Within DFT-LDA, KMgPO4 (P21/c) is found to have a calculated band gap of 4.51 eV.
Experimentally, unstrained CuBaSeF (P4/nmm) has a band gap of 3.0 eV (optical measurement). Within r²SCAN+D3(BJ), CuBaSeF (P4/nmm) (at the lattice parameters of SrCuSeF) is found to have a calculated band gap of 1.67 eV.
Ni5V (F-43m) was studied in HSE06 hybrid DFT, where its calculated band gap equals 0.00 eV.
In2GaAlN4 (Amm2) was studied in HSE06 hybrid DFT, where its calculated band gap equals 1.80 eV.
Within AM05, PbS2 (P4/nmm) (on the lattice of NpS2) is found to have a calculated band gap of 0.00 eV.
Within revTPSS, GeBiS (C2/m) is found to have a calculated band gap of 0.00 eV.
Within HSE06+D3(BJ), C2H6N10S2 (P-1) is found to have a calculated band gap of 3.44 eV.
Within DFT-LDA, Al4V (I4/m) is found to have a calculated band gap of 0.00 eV.
Within r²SCAN+rVV10, Mo2Ta4C3 (P3m1) (at the lattice parameters of Ta4Cr2C3) is found to have a calculated band gap of 0.00 eV.
Within SOGGA, Cu4PdAg3Hf4 (Amm2) is found to have a calculated band gap of 0.00 eV.
HgAg2GeO4 (C2) was studied in HSE06 hybrid DFT, where its calculated band gap equals 1.17 eV.
As measured, W0.75Mo0.25S2 (alloy, P63/mmc) has an optical gap of 1.9 eV (1 layer, reflectance contrast at room temperature). ordered W0.75Mo0.25S2 (Imm2) (-3% equibiaxial strain in (010), other strain components zero) was studied in rev-vdW-DF2, where its calculated band gap equals 0.95 eV.
Experiment gives SiAs (C2/m) at ambient pressure a band gap of 1.45 eV (powder, diffuse reflectance). Within HSE06 hybrid DFT, SiAs (Pnnm) (at 8 GPa) is found to have a calculated band gap of 0.00 eV.
Within HSE06 hybrid DFT, HgBeGe2P4 (Fmm2) is found to have a calculated band gap of 0.94 eV.
MoHfCa2O6 (Fm-3m) was studied in MN12-SX, where its calculated band gap equals 0.00 eV.
C2H7N3O2 (P-1) (under an applied pressure of 1 GPa) was studied in MS1, where its calculated band gap equals 4.01 eV.
Measurements on unstrained PbAu2 (Fd-3m) find a band gap of 0 eV (a metal, no gap). cubic Laves phase PbAu2 (-1.5% equibiaxial strain in (001), other strain components zero) was studied in HSE06 hybrid DFT, where its calculated band gap equals 0.00 eV.
ordered Zr0.5Ti0.5PdCuAl (P-4m2) (uniaxial strain ∥ [001]: +1.5%) was studied in r²SCAN-L, where its calculated band gap equals 0.00 eV.
Co2PtNi2Al5 (P4mm) was studied in DFT-LDA, where its calculated band gap equals 0.00 eV.
Within HSE06 hybrid DFT, Ni3Ru3Ge2Si2 (Cm) (at the lattice parameters of Co3Ni3Ge2Si2) is found to have a calculated band gap of 0.00 eV.
W3Zr5 (P4/mmm) was studied in DFT-LDA, where its calculated band gap equals 0.00 eV.
Within N12, sulfur(VI) oxide (SO3) (P-421c) (under an applied pressure of 4 GPa) is found to have a calculated band gap of 5.84 eV.
Within HSE06@PBE, an isolated sheet of ZnSnSe2 (in-plane strain: +1.2%, biaxial) is found to have a calculated band gap of 1.84 eV.
Within DFT (PBEsol), Ga2Pd4Mg3 (P-3m1) (+2.4% equibiaxial strain in (0001), other strain components zero) is found to have a calculated band gap of 0.00 eV.